DFT results

In the lab, Na (bcc, Im-3m) at ambient pressure shows a resistivity of 4.6 μΩ cm (293 K). We ran PBEsol on sodium in #229 (pressure: 8 GPa) and found that its electron-phonon resistivity at 300 K is 1 μΩ·cm.

Experiment gives unstrained Sb (R-3m) a volume of 30.21 Å³/atom (299 K, diffraction). We ran optB88-vdW on rhombohedral antimony in #166 (+1% isotropic strain within the (0001) plane) and found that its average volume per atom is 32 Å³ per atom.

When ordered SnTe₀.₂₅Se₀.₇₅ in #221 is calculated with PBEsol, the D_calc is 6.345 g cm⁻³, the average nearest-neighbor distance is 3.017 Å, the lattice parameter a is 6.034 Å, the mean bond length at the Te site for 6-fold coordination is 3.017 Å and the mean bond length at the Se site for 6-fold coordination is 3.017 Å.

We ran PBEsol on face-centered cubic titanium (under biaxial strain of +1.6% in the (111) plane, other dimensions fixed) and found that its average nearest-neighbor distance is 2.884 Å, its minimum first-shell coordination distance d_min of Ti is 2.884 Å and its largest Ti–ligand distance in the first coordination shell is 2.915 Å.

As measured, FeS2 (Pnnm) at ambient pressure has a volume of 13.61 Å³/atom (diffraction). We ran PBEsol on marcasite iron(II) disulfide in #58 (pressure: 10 GPa) and found that its average volume per atom is 12 Å³ per atom.

Measurements on Si (Fd-3m) find a shear modulus of 66.6 GPa (isotropic aggregate from single-crystal elastic constants), a Young's modulus of 161 GPa (polycrystal), a C11 of 165.77 GPa (diamond, 298 K, p-type, 410 ohm cm, ultrasound), a C12 of 63.9 GPa (diamond cubic, single crystal, 300 K, picosecond acoustics phonon imaging), a C44 of 80 GPa (single crystal, 300 K) and a Poisson's ratio of 0.279. We ran PBEsol on diamond cubic silicon and found that its G_VRH is 61.62 GPa, its Hill-averaged Young's modulus is 151.6 GPa, its elastic constant C11 is 156.4 GPa, its elastic constant C12 is 62.39 GPa, its elastic constant C44 is 73.83 GPa and its Hill-averaged Poisson ratio is 0.230.

We ran MACE-MPA-0 (machine-learned potential) on CaNiCl₃ in #221 (remark: without LO-TO splitting) and found that its highest Γ-point phonon frequency is 281 cm-1.

We ran PBEsol on Nowotny–Juza lithium zinc phosphide (pressure: 4 GPa) and found that its hole effective mass (harmonic mean over directions) is 0.226 mₑ.

Experiment gives Zr (P63/mmc) a bulk modulus of 94.9 GPa (hcp). We ran PBEsol on α-zirconium in #194 and found that its K0 is 99 GPa.

When VMoN₂ in #25 is calculated with PET-OMat-S (machine-learned potential), the K0 is 356 GPa.

We ran PET-OMat-S+D3(BJ) (machine-learned potential) on ordered AlAs₀.₅P₀.₅ in #115 ((4,4) superlattice) and found that its average volume per atom is 21 Å³ per atom.

In experiments on Ru (hexagonal, P63/mmc) at ambient pressure, the bulk modulus is 321 GPa. We ran PBEsol on hcp ruthenium in #194 (pressure: 3 GPa) and found that its K0 is 364 GPa.